DFT results

MgZnSnSe4 [I-4] by DFT-PBEsol => lattice constant a 5.772 Å, lattice constant c 11.11 Å, density 4.702 g/cm³, mean distance to the nearest neighbour 2.484 Å, shortest distance from Sn to its first shell of neighbours 2.556 Å, longest distance from Sn to its first shell of neighbours 2.556 Å
ordered AuGa0.5Al1.5 [#47] by DFT-PBE => lattice constant a 3.675 Å, lattice constant b 4.025 Å, lattice constant c 7.862 Å, density 7.776 g/cm³, mean distance to the nearest neighbour 2.701 Å, shortest distance from Al to its first shell of neighbours 2.686 Å
TiWSi4 [#38], -2.4% biaxial strain in the (001) plane by DFT-r2SCAN => lattice constant a 3.757 Å, lattice constant b 3.291 Å, lattice constant c 13.30 Å, density 6.951 g/cm³, mean distance to the nearest neighbour 2.506 Å, shortest distance from W to its first shell of neighbours 2.576 Å
HfSiO4 [P-3m1], at 0.5 GPa by DFT-PBE => lattice constant a 5.539 Å, lattice constant c 10.18 Å, density 3.322 g/cm³, mean distance to the nearest neighbour 1.746 Å, shortest distance from Si to its first shell of neighbours 1.624 Å, longest distance from Si to its first shell of neighbours 1.670 Å [observed: HfSiO4 (zircon type (hafnon), I41/amd) at ambient pressure: density 6.97 g/cm³ (synthetic)]
TaNbO5 [#6], at 6 GPa by DFT-r2SCAN => lattice constant a 3.807 Å, lattice constant b 3.824 Å, lattice constant c 6.740 Å, density 6.233 g/cm³, mean distance to the nearest neighbour 1.906 Å, shortest distance from Ta to its first shell of neighbours 1.915 Å
SiGe [Cm] by DFT-PBEsol => lattice constant a 7.840 Å, lattice constant b 7.837 Å, lattice constant c 6.786 Å, density 3.929 g/cm³, mean distance to the nearest neighbour 2.376 Å, β of the conventional cell 125.3 °
marcasite-type FeSe2 by DFT-r2SCAN => lattice constant a 4.782 Å, lattice constant b 5.759 Å, lattice constant c 3.583 Å, density 7.195 g/cm³, mean distance to the nearest neighbour 2.361 Å [observed: a = 4.801, b = 5.787, c = 3.586 Å (single crystal, on the paper's own axes), density 7.07 g/cm³ (ferroselite, calculated from unit cell, X-ray density)]
TiPt3SSe7 [#6], at 1 GPa by r²SCAN+D3(BJ) => lattice constant a 6.242 Å, lattice constant b 3.648 Å, lattice constant c 10.92 Å, density 8.136 g/cm³, mean distance to the nearest neighbour 2.464 Å, shortest distance from Se to its first shell of neighbours 2.484 Å
RbNb2O5 [#65], -0.75% biaxial strain in the (001) plane by DFT-r2SCAN => lattice constant a 4.115 Å, lattice constant b 12.43 Å, lattice constant c 3.939 Å, density 5.792 g/cm³, mean distance to the nearest neighbour 2.104 Å, shortest distance from Nb to its first shell of neighbours 1.969 Å
double perovskite BaLaMn2O6, no spin by DFT-PBE => lattice constant a 3.938 Å, lattice constant c 7.518 Å, density 6.867 g/cm³, mean distance to the nearest neighbour 2.080 Å
ordered WSe1.25Te0.75 [#156], -0.5% uniaxial strain along [1-100] by PBE+D3(BJ) => lattice constant a 3.342 Å, lattice constant c 26.29 Å, density 9.852 g/cm³, mean distance to the nearest neighbour 2.595 Å, shortest distance from Te to its first shell of neighbours 2.697 Å, longest distance from Te to its first shell of neighbours 2.708 Å
C3Si2 [R3m] by DFT-PBEsol => lattice constant a 2.991 Å, lattice constant c 37.52 Å, density 3.160 g/cm³, mean distance to the nearest neighbour 1.732 Å, shortest distance from C to its first shell of neighbours 1.530 Å, longest distance from C to its first shell of neighbours 1.883 Å
ordered Mg1.5Zn0.5SnO4 [#166], -0.8% uniaxial strain along [0001] by DFT-PBEsol => lattice constant a 6.105 Å, lattice constant c 14.72 Å, density 5.282 g/cm³, mean distance to the nearest neighbour 2.005 Å, shortest distance from O to its first shell of neighbours 1.969 Å, longest distance from O to its first shell of neighbours 2.098 Å
AuCuPdSn [P3m1] by DFT-PBEsol => lattice constant a 4.063 Å, lattice constant c 5.101 Å, density 11.05 g/cm³, mean distance to the nearest neighbour 2.530 Å
TiSiC2 [#156], -0.8% uniaxial strain along [11-20] by DFT-PBEsol => lattice constant a 3.186 Å, lattice constant c 15.88 Å, density 3.587 g/cm³, mean distance to the nearest neighbour 1.935 Å, shortest distance from Ti to its first shell of neighbours 1.978 Å, longest distance from Ti to its first shell of neighbours 2.071 Å
Zn4S3Se [P3m1], -1% uniaxial strain along [11-20] by DFT-PBEsol => lattice constant a 3.837 Å, lattice constant c 12.59 Å, density 4.550 g/cm³, mean distance to the nearest neighbour 2.330 Å, shortest distance from Zn to its first shell of neighbours 2.309 Å, longest distance from Zn to its first shell of neighbours 2.442 Å